tetragonal SrHg3Ga [I4mm, tetragonal] | HSE12 | volume per atom 25.6 Å3/atom
cubic Ni3AgN [Pm-3m, cubic], +3% biaxial strain in the (001) plane | DFT (LDA) | volume per atom 10.8 Å3/atom
cubic Cs2NaAlF6, -2% biaxial strain in the (001) plane | DFT-HSE06 | volume per atom 16.2 Å3/atom; vs measured: unstrained Cs2NaAlF6 (R-3m): volume = 16.42 Å³/atom (diffraction)
tetragonal VWMo2Si8 [P4/mmm, tetragonal] | PET-OMat-S (machine-learned potential) | volume per atom 13.4 Å3/atom
spinel zinc gallate [Fd-3m, cubic], at 3 GPa | PET-MAD-S 1.6 (machine-learned potential) | volume per atom 10.2 Å3/atom
tetragonal Na2ZnSiS4 [I-4, tetragonal] | SCAN+rVV10 | volume per atom 21.4 Å3/atom
CoGa2Se4 [I-42m], -1.5% biaxial strain in the (001) plane | DFT-HSE06 | volume per atom 23.8 Å3/atom
monoclinic Ag2CdSiSSe3 [Cm, monoclinic] | BEEF-vdW | volume per atom 26.2 Å3/atom
6H-silicon carbide, at 5 GPa | DFT-PBEsol | volume per atom 10.1 Å3/atom; vs measured: SiC (6-layer polytype, P63mc) at ambient pressure: volume = 10.36 Å³/atom (diffraction)
triclinic MgBeCu2F8 [P-1, triclinic] | DFT-r2SCAN | volume per atom 10.2 Å3/atom
ZnRh2Ga [Fm-3m] | DFT-r2SCAN | volume per atom 13.3 Å3/atom
tetragonal HfNbRuZn [I4/mmm, tetragonal] | DFT-r2SCAN | volume per atom 16.6 Å3/atom
Rb5ClI4 [Immm] | rev-vdW-DF2 | volume per atom 46.8 Å3/atom
orthorhombic GaAlB2N4 [Amm2, orthorhombic], +1.6% biaxial strain in the (001) plane | DFT-r2SCAN | volume per atom 8.4 Å3/atom
cubic PdCu7 [Fm-3m, cubic] | DFT-PBEsol | volume per atom 11.8 Å3/atom
tetragonal YInAl2N4 [I-4, tetragonal], +1.5% biaxial strain in the (001) plane | DFT (LDA) | volume per atom 12.9 Å3/atom